Calculated properties

Calculations on Cu₂Te₃ [P3̄m1] with r²SCAN+rVV10 yield a density of 7.28 g/cm³, a cohesive energy of 3.04 eV/atom and a states at Fermi level of 0.673 per eV per atom.
With DD-r²SCANH with spin-orbit coupling, we obtain for PbIrNaH₆ [F4̄3m] an excess of the least direct gap over the band gap by DD-r2SCANH of 0.03 eV.
With a learned potential, at 300 K with vibrations, on a structure that the potential relaxed and DFT didn't, we obtain for LaIr6CuGa9 [I4mm] a volume at 300 K with vibrations by a learned potential of 15.40 Å³ per atom.
With r²SCAN+rVV10, we obtain for elpasolite YNaCs₂Br₆ [Fm3̄m] a net magnetic moment of 0.00 μB/atom.
Calculations on BeLi₂Si [P6₃/mmc] with DFT-r2SCAN yield a density of 1.52 g/cm³, an energy above competing phases of -18 meV/atom, a cohesive energy of 3.13 eV/atom and a states at Fermi level of 0.09 per eV per atom.
Calculations on Os₂YSi₂ [I4/mmm] with DFT-r2SCAN yield a calculated band gap of 0.00 eV.
With r²SCAN+rVV10, we obtain for Ga₂Sb₂Te₅ [P3m1] a volume of 31.9 Å³/atom.
With DFT-r2SCAN, we obtain for CaY2Co [R3m] a net magnetic moment of 0.00 μB/atom.
With r²SCAN+rVV10, we obtain for SnZr₂BaO₆ [R3m] a hole mass in the heaviest direction of 1.45 mₑ, a holes' distance to the next band at their edge of 1.10 eV, an electrons' least distance to the next band, among the states near their edge of 0.00 eV, a holes' least distance to the next band, among the states near their edge of 0.99 eV, a mean mass of the heavier carrier of 1.26 mₑ and a ratio of the heavier carrier's mean mass to the lighter one's of 1.27.
Calculations on TaZrInN₄ [Imma] with DFT-r2SCAN yield a formation energy of -1.10 eV/atom.
Calculations on ordered InTe₀.₅S₀.₅ [R3̄m] with DFT-r2SCAN yield a volume of 26.2 Å³/atom.
Calculations on ordered Ba₀.₅Sr₀.₅PtP [P3̄m1] with r²SCAN+rVV10 yield a net magnetic moment of 0.00 μB/atom.
Calculations on CdCu [Fd3̄m] with DFT-r2SCAN yield a net magnetic moment of 0.00 μB/atom.
Calculations on LaCN₂F [Cmcm] with PBEsol, Reuss's bound at 300 K yield a Reuss bulk modulus at 300 K by PBEsol of 86 GPa.
Calculations on RaAgO2 [P4/mmm] with r²SCAN+rVV10 yield a calculated band gap of 0.00 eV.
With DFT-HSE06, we obtain for Ti₂ThO₆ [P3̄1m] a static dielectric constant of 41.3.
With DFT-r2SCAN, we obtain for Pt₄PaGe₁₂ [Im3̄] a formation energy of -0.33 eV/atom.
With r²SCAN+rVV10, we obtain for In₅MoSe₂ [P3̄m1] a formation energy of -0.27 eV/atom.
Calculations on GaNi₃Te₂ [P6₃/mmc] with r²SCAN+rVV10 yield a calculated band gap of 0.00 eV.
With DFT-r2SCAN, we obtain for Sc2SnP [R-3m] a width of the hyperbolic range of photon energy of 0.00 eV, a chroma C* of 1, a lightness L* of 73, a redness a* of 1, a yellowness b* of 0.00 and a least plasma energy over polarisations of 2.28 eV.
With DFT-r2SCAN, we obtain for Au₅Ca [F4̄3m] a net magnetic moment of 0.00 μB/atom.
With DFT-r2SCAN, we obtain for Ti₅Na₂C₃O₄ [R3̄m] a phonon-limited resistivity at 300 K of 22.8 μΩ cm.
With a constant relaxation time in PBEsol with spin-orbit coupling, we obtain for AlTbGeTe [P3m1] (temperature: 300) a Seebeck coefficient without doping at 300 K of -31 μV/K.
Measurements on SrO (Fm-3m) find a formation enthalpy of -592 kJ/mol (298 K, Kubaschewski thermochemical tables). Calculations on SrO [P6₃/mmc] with DFT-r2SCAN yield a formation energy of -2.93 eV/atom.